Simulation summary

Crystal, Space group, System, Method, Remark, Result, measured
Ag2InGaS4, I-4, -, HSE06+D3, -, atomic volume 22.3 Å³/atom, -
(100) Fe13Ga3 surface, Pm-3m, slab: large, RPBE, -, RPBE adsorption energy of H -0.31 eV; RPBE adsorption energy of S -2.48 eV; difference in energy of adsorption (H minus S) at the GGA-RPBE level 2.17 eV, -
NaCuTe, P4/nmm, -, r²SCANh, -, computed band-gap energy 1.82 eV, -
BeCdSn2P4, I-4, (101) surface, DFT-r2SCAN, may be polar, surface formation energy 0.90 J/m², -
CaMgSi2N4, I-4, -, DFT-r2SCAN, -, computed Eg (direct) 4.54 eV, -
PbCu16B14PoSe32, I-4, -, DFT-r2SCAN, -, density ρ 5.85 g/cm³; signed distance to the hull of all other phases (positive above) 132 meV atom⁻¹; cohesive energy per atom 3.77 eV/atom, -
CdCl2-type NiCl2, R-3m, -, r²SCAN+rVV10, -, density ρ 3.66 g/cm³; signed distance to the hull of all other phases (positive above) -369 meV atom⁻¹; cohesive energy per atom 3.64 eV/atom, "density = 3.544 g/cm³, cohesive energy = 3.33 eV per atom"
SrAl2O4, Cmcm, -, DFT-r2SCAN, -, formation energy -3.09 eV/atom, "SrAl2O4 (P21): formation enthalpy = -2325 kJ/mol, or -3.442 eV/atom (298 K, Barin's thermochemical tables)"
(13-1) CaNiSi2O6 clinopyroxene surface, -, -, r²SCAN+U, -, surface formation energy 1.15 J/m², -
HgAsP, R3m, -, DFT-HSE06, -, computed band-gap energy 0.87 eV, -
La17BiSc6O36, P1, -, DFT-HSE06, -, net magnetic moment μ 0.00 μB/atom, -
ordered Ga2Te2.5S0.5, Pmm2, -, DFT-HSE06, -, computed band-gap energy 1.04 eV, -